First-principles data

## PbHf₂C in P6₃/mmc, #194
r2SCAN meta-GGA results
density: 13.34 g/cm³
energy above competing phases: -41 meV/atom
cohesive energy: 6.56 eV/atom
states at Fermi level: 0.36 per eV per atom

## Ag₃B₅O₉ in P2₁2₁2₁, #19
HSE06 hybrid DFT results
volume: 10.6 Å³/atom
experimental value: volume 10.33 Å³/atom (293 K, diffraction)

## Ca3YO4 in R-3m
r2SCAN meta-GGA results
volume: 13.8 Å³/atom

## rhombohedral BS, carriers: electrons, per-atom: 0.05
r2SCAN meta-GGA results
superconducting temperature with 0.05 electrons per atom in r2SCAN: 8.7 K
superconducting temperature by anisotropic theory with 0.05 electrons per atom in r2SCAN: 7.9 K
electron-phonon coupling λ with 0.05 electrons per atom in r2SCAN: 0.73
logarithmic mean energy of the phonons that couple with 0.05 electrons per atom in r2SCAN: 22.5 meV

## Pb₃LaO in P4/nmm, #129, (001) surface plane
r2SCAN meta-GGA results
work function: 3.70 eV

## wurtzite AlAs in P63mc
evGW0 from r²SCAN results
least direct gap by evGW0: 3.02 eV
experimental value: AlAs (F-43m): smallest direct gap 2.9 eV (300 K)

## OsBeSi in Fdd2, (111) surface
r2SCAN meta-GGA results
remark: may be polar
surface energy: 2.72 J/m2

## Li2O in Pnma, (001) surface
r2SCAN meta-GGA results
surface energy: 0.71 J/m2

## D024 Pd₃Zr in P6₃/mmc, #194
r²SCAN+rVV10 results
shear modulus: 89 GPa
Young's modulus: 233 GPa

## CoAsTe in Pbca, #61
HSE06 hybrid DFT results
theoretical least direct gap: 0.64 eV

## IrYSeS₂ in Pnma, #62
HSE06+D3 results
remark: without LO-TO splitting
highest zone-center phonon frequency: 401 cm-1

## LiZn5Sn5VN12 in Pc, (021) surface
r2SCAN meta-GGA results
remark: may be polar
surface energy: 1.55 J/m2

## Sn₃Mn₈Ca₄Na₄Sb₅ in P4mm, #99, double counting: following, bands: r2scan, kelvin: 600
r²SCAN+DMFT at 600 K, paramagnetic, with an assumed rate for phonons results
remark: with mostly assumed scattering
paramagnet's resistivity at 600 K by DMFT: 427 μΩ cm
paramagnet's Seebeck coefficient at 600 K by DMFT: -32 μV/K

## IrAlSi in Cmce, (101) surface
r2SCAN meta-GGA results
work function: 4.57 eV

## BTe in P6₃/mmc, #194, carriers: electrons, per-atom: 0.05
r2SCAN meta-GGA results
superconducting temperature with 0.05 electrons per atom in r2SCAN: 8.4 K
superconducting temperature by anisotropic theory with 0.05 electrons per atom in r2SCAN: 9.7 K
electron-phonon coupling λ with 0.05 electrons per atom in r2SCAN: 0.66
logarithmic mean energy of the phonons that couple with 0.05 electrons per atom in r2SCAN: 28.2 meV

## HfVCo in Imma
a learned potential, quasi-harmonic to first order, on a structure that the potential relaxed and DFT didn't results
mean linear thermal expansion at 300 K by a learned potential: 8.0 10⁻⁶/K
mean linear thermal expansion from 300 to 1000 K by a learned potential: 8.4 10⁻⁶/K
mean Grüneisen parameter at 300 K by a learned potential: 1.52
thermal pressure coefficient at 300 K by a learned potential: 3.96 MPa/K
thermal expansion along a at 300 K by a learned potential: 6.2 10⁻⁶/K
thermal expansion along b at 300 K by a learned potential: 8.8 10⁻⁶/K

## LaNaO₂ in I4₁/amd, #141
r²SCAN+rVV10 results
formation energy: -2.92 eV/atom

## ScTeS in P-1, temperature: 600, bands: hse06, carriers: holes, doping: 19
strained cells' levels (r²SCAN, without spin-orbit coupling) results
holes' deformation potential: 4.1 eV

## MoNb in Pm3̄m, #221
r2SCAN meta-GGA results
spin polarisation of the current, negative for the minority spin: 0.00 %
lowest plasma frequency of any direction: 8.41 eV
highest plasma frequency of any direction: 8.41 eV
resistivity times mean free path: 6.5 10⁻¹⁶ Ω m²
resistivity times mean free path, along the best axis: 6.5 10⁻¹⁶ Ω m²
resistivity times mean free path, along the worst axis: 6.5 10⁻¹⁶ Ω m²

## Au₃AgRb₃ in Cmcm, #63
r²SCAN, for the best-conducting or the mean polarisation results
remark: above a zero of ε1 at 3.26 eV that is too damped to count
energy of the lowest plasmon for the best-conducting or the mean polarisation: 6.93 eV

## GaGeSe in R-3m
r²SCAN+D4 results
bulk modulus: 35 GPa

## Mg₂Ge₅N₈ in P2₁/m, #11, (210) surface plane
r2SCAN meta-GGA results
surface energy: 1.70 J/m2

## Sm7Mo7O30 in P-1
r²SCAN+U results
remark: 4f moments left out; the magnetic order is undecided
largest atomic moment: 0.54 μB
magnetisation: 0.06 T
lead of parallel spins over the best other order: 0.0 meV per magnetic atom

## Ti₂O₃ in C2/m, #12
r2SCAN meta-GGA results
volume: 10.6 Å³/atom
experimental value: Ti2O3 (R-3c): volume 10.53 Å³/atom (diffraction)

## OsIr in Pmma
r2SCAN meta-GGA results
bulk modulus: 407 GPa

## Zr₂Hf₂C₃Cl₂ in P3̄m1, #164
r²SCAN+D4 results
mean surface energy of the equilibrium shape: 0.26 J/m²
share of the equilibrium shape on its main form of face: 88 %
flatness of the equilibrium shape: 13.40
elongation of the equilibrium shape: 1
sphericity of the equilibrium shape: 0.37

## GaIn₆ in Pbcm, #57
r²SCAN, from the optical spectrum results
plasma energy of the free electrons: 5.29 eV

## Mg₂AsI₆Br in P3̄, #147
r²SCAN with independent particles and HSE06's gap, at long wavelengths results
long-wave birefringence by independent particles: 0.130
long-wave refractive index by independent particles: 1.93

## ordered SiTe₀.₅S₁.₅ in C2, #5, (112̄) surface plane
r2SCAN meta-GGA results
surface energy: 0.56 J/m2

## Tc₆VC in R3̄, #148
r2SCAN meta-GGA results
net magnetic moment: 0.00 μB/atom

## Mg₂YKS₄ in P3̄m1, #164
r2SCAN meta-GGA results
theoretical band gap: 3.00 eV

## ZrHf₂LiN₄ in P4/mmm, #123
r2SCAN meta-GGA results
volume: 11.2 Å³/atom